DFT results

Measurements on undoped GaSe (hexagonal layered, P-6m2) find a band gap of 2.01 eV (300 K, photoluminescence). With CAM-B3LYP, we obtain for Cr substituting for Ga (site 1 of 2) in 2H ε-gallium selenide (1 in 16) a theoretical widest DOS gap near the Fermi level EF of 0.572 eV, a theoretical E_LUMO − E_HOMO of 0.000 eV, a total magnetic moment per cell of 3 μ_B and a largest on-site spin moment of 3.461 μ_B.
Calculations on CdCu2GeS2Te2 in Fmm2, orthorhombic with r2SCAN+rVV10 yield a theoretical widest DOS gap near the Fermi level EF of 0.218 eV and a theoretical E_LUMO − E_HOMO of 0.218 eV.
With MS-PBEl, we obtain for a neutral vacant Ta site in iron(II) tantalate in C2/m, monoclinic (36-atom cell) a theoretical widest DOS gap near the Fermi level EF of 1.330 eV and a theoretical E_LUMO − E_HOMO of 1.330 eV.
Calculations on a neutral vacant H site in HgC4N2H4Br2 in C2/m, monoclinic (26-atom cell) with GW (G0W0@r2SCAN) yield a theoretical widest DOS gap near the Fermi level EF of 3.402 eV and a theoretical E_LUMO − E_HOMO of 3.402 eV.
Calculations on SnMnNa2Se4 in P-4, tetragonal with rMS-RPBEl yield a theoretical widest DOS gap near the Fermi level EF of 1.630 eV and a theoretical E_LUMO − E_HOMO of 1.630 eV.
With GW (G0W0@HSE06), we obtain for Ga3InP3As in Pm, monoclinic a theoretical widest DOS gap near the Fermi level EF of 1.893 eV and a theoretical E_LUMO − E_HOMO of 1.893 eV.
With DD-RSH-CAM, we obtain for a neutral O vacancy (site 2 of 3) in BaZrSiO5 in C2/c (32-atom cell) a theoretical widest DOS gap near the Fermi level EF of 4.500 eV and a theoretical E_LUMO − E_HOMO of 4.500 eV.
Calculations on Nb2Ba4O9 in P6_3/m, hexagonal with HSE06 yield a theoretical widest DOS gap near the Fermi level EF of 5.219 eV and a theoretical E_LUMO − E_HOMO of 5.219 eV.
Calculations on Ga substituting for Ge (6-fold site) in SrGe2O5 in C2/c, monoclinic (1 in 8) with HSE06 yield a theoretical widest DOS gap near the Fermi level EF of 3.490 eV, a theoretical E_LUMO − E_HOMO of 0.215 eV, a total magnetic moment per cell of 1 μ_B and a largest on-site spin moment of 0.350 μ_B.
Calculations on Pt substituting for Ni in 2H-BaNiO3 in P63/mmc (1 in 6) with evGW0@r2SCAN yield a theoretical widest DOS gap near the Fermi level EF of 3.309 eV and a theoretical E_LUMO − E_HOMO of 3.309 eV.
Calculations on Pb7Se3Te4 in Cm, monoclinic with HSE06 yield a theoretical widest DOS gap near the Fermi level EF of 0.961 eV and a theoretical E_LUMO − E_HOMO of 0.961 eV.
Calculations on a neutral vacant Cl site (site 1 of 3) in AgCs2Cl3 in Pnma, orthorhombic (48-atom cell) with r2SCAN+D3(BJ) yield a theoretical widest DOS gap near the Fermi level EF of 2.229 eV and a theoretical E_LUMO − E_HOMO of 0.872 eV.
Calculations on Se substituting for P in Ga2In2PAs3 in Pm, monoclinic (1 in 4) with HSE06 yield a theoretical widest DOS gap near the Fermi level EF of 0.652 eV and a theoretical E_LUMO − E_HOMO of 0.000 eV.
Experiment gives Zr2N2S (P63/mmc) an optical gap of 2.9 eV (film, nanostructure, 99 nm, ellipsometry). Calculations on α-Zr2N2S with DSH yield a theoretical widest DOS gap near the Fermi level EF of 1.520 eV and a theoretical E_LUMO − E_HOMO of 1.520 eV.
Calculations on vanadium substituting for Ti in TiZr2GeO8 in C222, orthorhombic (1 in 4) with PBEsol yield a theoretical widest DOS gap near the Fermi level EF of 1.988 eV and a theoretical E_LUMO − E_HOMO of 0.407 eV.
With HSE06, we obtain for a neutral O interstitial defect in TiInNaF6 in P312, trigonal (27-atom cell) a theoretical widest DOS gap near the Fermi level EF of 3.519 eV and a theoretical E_LUMO − E_HOMO of 3.519 eV.
When undoped CdGeAs2 (I-42d) is measured, the band gap is 0.57 eV. With HSE12s, we obtain for Sr substituting for Cd in chalcopyrite CdGeAs2 in I-42d (1 in 8) a theoretical widest DOS gap near the Fermi level EF of 0.526 eV and a theoretical E_LUMO − E_HOMO of 0.526 eV.
Calculations on S substituting for Cl (site 1 of 2) in MnPbNa2Cl6 in R3, rhombohedral (1 in 24) with LDA yield a theoretical widest DOS gap near the Fermi level EF of 1.013 eV and a theoretical E_LUMO − E_HOMO of 0.170 eV.
With r2SCAN+D3(BJ), we obtain for Sb substituting for Ag in wurtzite-stannite SnHgAg2Se4 (1 in 8) a theoretical widest DOS gap near the Fermi level EF of 0.567 eV and a theoretical E_LUMO − E_HOMO of 0.567 eV.
Calculations on Ta substituting for Sn in SnHgAg2S2Se2 in Fmm2, orthorhombic (1 in 4) with HSE06 yield a theoretical widest DOS gap near the Fermi level EF of 0.910 eV and a theoretical E_LUMO − E_HOMO of 0.000 eV.
With r2SCAN, we obtain for Bi substituting for Sn in ordered Sn0.5Ge0.5N in Ima2, orthorhombic (1 in 8) (remark: doubtful) a theoretical widest DOS gap near the Fermi level EF of 0.540 eV.
Calculations on a neutral vacant Cd site (next to 4 Te) in ZnCd3S2Te2 in Pmm2, orthorhombic (32-atom cell) with PBEsol yield a theoretical widest DOS gap near the Fermi level EF of 0.587 eV and a theoretical E_LUMO − E_HOMO of 0.000 eV.
In experiments on undoped SiC (15R, R3m), the band gap is 3.0 eV (indirect). Calculations on Mo substituting for Si (site 5 of 5) in 15R-silicon carbide (2.86% Mo) with r2SCANh yield a theoretical widest DOS gap near the Fermi level EF of 1.784 eV, a theoretical E_LUMO − E_HOMO of 1.784 eV, a total magnetic moment per cell of 2 μ_B and a largest on-site spin moment of 1.147 μ_B.
When CuCNS (R3m) is measured, the band gap is 3.6 eV (beta, hexagonal (rhombohedral), powder, UV-visible absorption). Calculations on 3R β-CuCNS with HSE06 yield a theoretical widest DOS gap near the Fermi level EF of 3.441 eV and a theoretical E_LUMO − E_HOMO of 3.441 eV.
In experiments on undoped AgInTe2 (I-42d), the band gap is 1.0 eV. Calculations on Pb substituting for In in chalcopyrite silver indium telluride (1 in 8) with HSE06 yield a theoretical widest DOS gap near the Fermi level EF of 0.225 eV and a theoretical E_LUMO − E_HOMO of 0.000 eV.
With r2SCAN+D3(BJ), we obtain for a neutral Si interstitial in silicon dichloride in Pnma, orthorhombic (24-atom cell) a theoretical widest DOS gap near the Fermi level EF of 1.714 eV and a theoretical E_LUMO − E_HOMO of 1.714 eV.
With SOGGA11, we obtain for Hf2PbBaO6 in Amm2, orthorhombic a theoretical widest DOS gap near the Fermi level EF of 4.123 eV and a theoretical E_LUMO − E_HOMO of 4.123 eV.
Calculations on Ga3In5Te4Se4 in Cm, monoclinic with AK13 yield a theoretical widest DOS gap near the Fermi level EF of 0.854 eV and a theoretical E_LUMO − E_HOMO of 0.854 eV.
With r2SCAN+D3(BJ), we obtain for Ga23GeSe12S12 in P31m, trigonal (remark: doubtful) a theoretical widest DOS gap near the Fermi level EF of 0.787 eV.
Calculations on In substituting for Cd (site 1 of 3) in MgCd3Zn2O6 in Cm (1 in 6) with r2SCAN+rVV10 yield a theoretical widest DOS gap near the Fermi level EF of 0.521 eV and a theoretical E_LUMO − E_HOMO of 0.000 eV.
With HSE06, we obtain for N substituting for O (site 4 of 8) in ZnCdGeO4 in Cm, monoclinic (4.17% N) a theoretical widest DOS gap near the Fermi level EF of 2.043 eV, a theoretical E_LUMO − E_HOMO of 2.043 eV, a total magnetic moment per cell of 1 μ_B and a largest on-site spin moment of 0.636 μ_B.
Calculations on a neutral vacant Sr site (site 1 of 2) in Cu2Sr5O8 in I4/mmm, tetragonal (45-atom cell) with HSE06 yield a theoretical widest DOS gap near the Fermi level EF of 1.721 eV, a theoretical E_LUMO − E_HOMO of 0.072 eV, a total magnetic moment per cell of 2 μ_B and a largest on-site spin moment of 0.137 μ_B.